First-principles data

- Si9P4H18 in R3: r2SCAN volume 32.0 Å³/atom
- monoclinic IrTeI in C2/m: r2SCAN+rVV10 volume 28.0 Å³/atom
- AgCd2ScTe4 in R3m: r2SCAN volume 32.2 Å³/atom
- orthorhombic CsYSiS₄ in P2₁2₁2₁: HSEsol volume 26.3 Å³/atom
- monoclinic K₄IrO₄ in C2/m: r2SCAN volume 18.9 Å³/atom
- orthorhombic BiNiO3 in Pnma: r2SCAN volume 11.2 Å³/atom
- orthorhombic bismuth(III) oxide in Pnma: r2SCAN+rVV10 volume 16.0 Å³/atom [lab value: Bi2O3 (P-421c): volume = 16.88 Å³/atom (diffraction)]
- Ta3S4 in P-3m1: r2SCAN+rVV10 volume 16.9 Å³/atom
- tetragonal HfTiTe in P4/nmm: r2SCAN+rVV10 volume 22.9 Å³/atom
- BC2N in Pm: r2SCAN+rVV10 volume 8.8 Å³/atom
- tetragonal LaRhSi₃ in I4mm: r2SCAN volume 18.0 Å³/atom
- cubic nickel(II) oxide: HSE06 volume 9.1 Å³/atom [lab value: volume = 9.12 Å³/atom (diffraction)]
- orthorhombic Lu₂WO₆ in P2₁2₁2₁: HSE06 volume 12.5 Å³/atom [lab value: Lu2WO6 (P2/c): volume = 11.96 Å³/atom (300 K, diffraction)]
- cubic SnReF₆ in Fm3̄m: r2SCAN volume 20.4 Å³/atom
- C4N4Se in P21/m: r2SCAN+D4 volume 18.2 Å³/atom
- trigonal LiCrTe₂ in P3̄m1: r2SCAN volume 23.6 Å³/atom
- Mg2Ta2Ir3Pt in P42/mcm: PBE volume 15.8 Å³/atom
- cubic Ta₃Co in Pm3̄n: PBE volume 16.4 Å³/atom
- orthorhombic NbMoIr₂ in Pmm2: r2SCAN volume 15.3 Å³/atom
- orthorhombic Cs₂HgSn in Cmme: r2SCAN volume 48.2 Å³/atom
- orthorhombic calcium hafnate in Imma: r2SCAN volume 12.9 Å³/atom
- Na2HPO4 in P21: r2SCAN volume 11.3 Å³/atom
- hexagonal Ti₅ZnSb₃ in P6₃/mcm: r2SCAN volume 17.7 Å³/atom
- CsNaCo4As4 in Amm2: r2SCAN volume 19.7 Å³/atom